Calculated properties

r²SCAN+rVV10 run on TaTe2 (R3m), sheet, 3 layers finished: calculated bandgap energy = 0.00 eV [expt.: bulk TaTe2 (C2/m): band gap = 0 eV (metallic, no gap)]
MACE-MPA-0 (machine-learned potential) run on Sc5Bi (#65), (010) surface plane, 7.0 Å thick film finished: surface energy γ = 1.42 J m-2
LDA run on Au5Ag6Ga (#71), (001) surface plane, 17.9 Å thick film finished: average DOS within approximately ±0.2 eV of the Fermi level = 0.264 states/eV per atom
PBEsol run on In7Sn5 (#25) finished: average DOS within approximately ±0.4 eV of the Fermi level = 0.465 states/eV per atom
r²SCAN+SOC run on IrRh2In4 (#166) (remark: doubtful: it includes the strain energy of another functional's geometry) finished: formation energy from the elements = -0.38 eV atom⁻¹
r2SCAN run on Ti5Ge3N (P63/mcm), neutral N vacancy, 36-atom cell finished: average nearest-neighbor outward relaxation at the defect site = 0.097 Å, largest host-atom relaxation distance = 0.097 Å
r2SCAN run on Rb2MoO2S2 (#15), Nb-on-Mo substitution, 1/4 substitution finished: energy of substitution = -0.17 eV
PBEsol run on PtCu (#26), Al-on-Pt substitution (next to 9 Cu and 3 Pt), 1/12 substitution finished: energy of substitution = -1.33 eV
OFR2 run on Hf4CN (I-4m2) finished: calculated bandgap energy = 0.00 eV
r2SCAN run on Ru6NiAl7 (R-3), Ge substituting for Al (next to 1 Ni and 7 Ru), 1 in 14 finished: average DOS within approximately ±0.4 eV of the Fermi level = 0.596 states/eV per atom
rSCAN run on GeSc2Te4 (#119), (100) surface plane, 5.8 Å thick film finished: VBM depth below vacuum = 5.14 eV
PBEsol run on CuAg2InTiSe4 (#111) finished: largest normal-mode wavenumber at the simulation cell's Brillouin-zone center = 326.1 cm⁻¹